Computed values

Crystal & Space group & Case & Method & Remark & Result & lab value \\
\hline
ordered In$_{0.75}$Ga$_{0.25}$Se & P3m1 & O$_{\mathrm{i}}$ (q = 0) center, 32-site supercell, all Δμ = 0 relative to the elemental phases & revPBE+D3 & doubtful: it includes the strain energy of another functional's geometry & ΔE$_{f}$ -0.37 eV & - \\
Sr$_{2}$N (strontium subnitride) & R$\bar{3}$m & (11$\bar{2}$0) face, 3.8 Å thick & DFT-LDA & doubtful: it includes the strain energy of another functional's geometry & surface energy 0.72 J/m2 & - \\
wolframite-type nickel tungstate & - & - & GGA-PBEsol & - & highest spin moment of any atom 1.541 μB & ordered moment = 2.25 μB (single crystal, for Ni, single-crystal neutron diffraction) \\
Si$_{3}$C & P3m1 & v$_{\mathrm{Si}}$ (q = 0) center (site 1 of 9), C-rich environment, 36 atoms per supercell & PET-MAD-S 1.6 (machine-learned potential) & - & ΔE$_{f}$ -0.04 eV & - \\